Simulation summary

We ran r2SCAN on RbNa2BaH5 (C2) and found that its theoretical electronic band gap is 3.62 eV.
We ran HSE06 on SrSn3S4 (Cm) and found that its theoretical electronic band gap is 1.60 eV.
When KYTe2 (R-3m) is calculated with HSE06, the theoretical electronic band gap is 1.98 eV.
When ZnMoO4 (P2/c) is calculated with HSE06, the theoretical electronic band gap is 3.55 eV. When it is measured, the band gap is 3.22 eV (wolframite).
We ran DD-r²SCANH with spin-orbit coupling on LiBr·H2O (Cmcm) and found that its theoretical electronic band gap is 7.51 eV.
When Na3CuF4 (P-3m1) is calculated with r2SCAN, the theoretical electronic band gap is 2.50 eV.
We ran HSE06+D3 on TaSBr (P-3m1) and found that its theoretical electronic band gap is 0.44 eV.
When Ti(SO3)(SO4) (R3) is calculated with G0W0 with spin-orbit coupling, the theoretical electronic band gap is 4.63 eV.
When ThSnF6 (P2_1/m) is calculated with HSE06, the theoretical electronic band gap is 5.86 eV.
When Pt2Sc2O7 (Fd-3m) is calculated with r2SCAN, the theoretical electronic band gap is 2.18 eV.
We ran r2SCAN on NaLaS2 (Cmmm) and found that its theoretical electronic band gap is 2.05 eV.
We ran r2SCAN on CuPt7O16 (P-1) and found that its theoretical electronic band gap is 0.00 eV.
We ran HSE06 on CaTaAs2F13 (P1) and found that its theoretical electronic band gap is 5.29 eV.
When A-type Y2O3 is calculated with TASK, the theoretical electronic band gap is 5.70 eV. In experiments on Y2O3 (Ia-3), the band gap is 5.5 eV.
We ran r²SCAN+rVV10 on Rb2CaMgCl6 (P-3m1) and found that its theoretical electronic band gap is 5.57 eV.
When ZnBeTe2 (I-42d) is calculated with DD-r²SCANH with spin-orbit coupling, the theoretical electronic band gap is 2.72 eV.
We ran PBE on Rh2P (Fm-3m) and found that its theoretical electronic band gap is 0.00 eV. Experiment gives it a band gap of 0 eV (C1, a metal, no gap).
When Na4MgHgF8 (P-1) is calculated with r²SCAN+rVV10, the theoretical electronic band gap is 3.75 eV.
When CsSb4O6I (P6/mmm) is calculated with HSE06+D3, the theoretical electronic band gap is 3.22 eV.
When PdS6Cl2 (P21/c) is calculated with an optimally tuned hybrid with spin-orbit coupling, the theoretical electronic band gap is 3.97 eV.
When Be3Ga7AlI16 (P1) is calculated with HSE06, the theoretical electronic band gap is 2.96 eV.
When CsAu(IO3)4 (C2) is calculated with HSE06, the theoretical electronic band gap is 3.70 eV. As measured, it has a band gap of 2.6 eV.
We ran PBE on Th10Sn7 (P-31m) and found that its theoretical electronic band gap is 0.00 eV.
We ran HSE06 on NaMgIrH6 (F-43m) and found that its theoretical electronic band gap is 4.70 eV.
When FrSbO3 (P-31c) is calculated with HSE06+D3, the theoretical electronic band gap is 4.34 eV.
When Li2YSiN3 (C2/m) is calculated with r2SCAN, the theoretical electronic band gap is 2.84 eV.
We ran DD-RSH-CAM with spin-orbit coupling on 2H-PbI2 (P-3m1) and found that its theoretical electronic band gap is 2.57 eV. Measurements on it find a band gap of 2.6 eV (300 K).
We ran G0W0 with spin-orbit coupling on BiB3O6 (P-1) and found that its theoretical electronic band gap is 6.24 eV. When BiB3O6 (C2) is measured, the band gap is 4.55 eV (single crystal).
We ran G0W0 with spin-orbit coupling on KSbO2 (C2/c) and found that its theoretical electronic band gap is 3.77 eV.
We ran r2SCAN on W2MoC3 (R32) and found that its theoretical electronic band gap is 0.00 eV.
When 2M-WS2 (C2/m) is calculated with HSE06, the theoretical electronic band gap is 0.00 eV. Measurements on WS2 (phase not stated) find a band gap of 1.4 eV (n-type, approximate value).
We ran HSE06 on Na2HgS2 (Ibam) and found that its theoretical electronic band gap is 2.14 eV.